Calculated properties

We ran vdW-DF-cx on Li2AgIn (space group F-43m, cubic) and found that its bulk modulus is 51 GPa.
We ran DFT-LDA on Hf3In5 (space group Pmmm, orthorhombic) and found that its mean density of states in a window of roughly ±0.2 eV centred on E_F is 0.500 states/eV per atom.
We ran GGA-PBEsol on ordered Al2Zr0.5Ti0.5O5 (space group Amm2, orthorhombic) and found that its volume is 10.7 Å³/atom.
When BaCaPt (space group P4/nmm, tetragonal) is calculated with GGA-PBEsol (remark: without LO-TO splitting), the highest Γ-point phonon frequency is 234 1/cm.
When RbAgSiF6 (space group P312, trigonal) is calculated with r²SCAN, the C33 is 23.30 GPa, the C44 is 12.86 GPa, the Voigt-Reuss-Hill Poisson ratio ν_VRH is 0.382, the v_L (polycrystal) is 3.253 km/s, the transverse sound velocity v_t of the polycrystalline aggregate is 1.423 km/s and the θ_D^el is 185.7 K.
We ran PET-OMat-S (machine-learned potential) on ordered In0.6Al0.4P (space group P4/mmm, tetragonal) and found that its volume is 21.1 Å³/atom.
We ran GGA-PBEsol on PbHfS3 (space group R3c, rhombohedral) (under biaxial strain of -2.4% in the (0001) plane) and found that its average electron effective mass is 0.35 m₀.
When CsLi3Ta4Se12 (space group Im-3) is calculated with HSE, the calculated energy band gap is 0.23 eV.
When Ir3Si2 (space group P-3m1, trigonal) (under biaxial strain of +2% in the (0001) plane) is calculated with DFT-LDA, the volume is 14.2 Å³/atom.
When ScSb3S2Se2Te2 (space group Cm) is calculated with rev-vdW-DF2, the enthalpy of formation is -0.62 eV/atom.
When PbCd4S3Se2 (space group I4mm) is calculated with HSE, the calculated energy band gap is 0.00 eV.
We ran r²SCAN+D3(BJ)-ATM on C6H12N2O8 (space group P-1, triclinic) and found that its calculated E_g^dir is 4.106 eV.
When Ca3SiN3 (space group R-3, rhombohedral) is calculated with HSE, the enthalpy of formation is -1.12 eV/atom.
When Fe5Pb (space group P4/mmm, tetragonal) is calculated with r²SCAN+SOC, the mean density of states in a window of roughly ±0.2 eV centred on E_F is 0.732 states/eV per atom, the maximum local spin moment is 2.889 Bohr magnetons and the largest single-atom μ_orb (magnitude) is 0.073 Bohr magnetons.
Measurements on VBO3 (R-3c) find a net moment of 0.362 μB/atom (from static magnetisation). We ran GGA-PBEsol on VBO3 (space group R-3, rhombohedral) (remark: not the ground state) and found that its total magnetic moment per atom is 0.00 μB per atom.
When ordered SrCd0.5Zn0.5OSe (space group P3m1, trigonal) (fixed Sr2CdZnO2S2 cell) is calculated with r²SCAN, the calculated E_g^dir is 2.299 eV.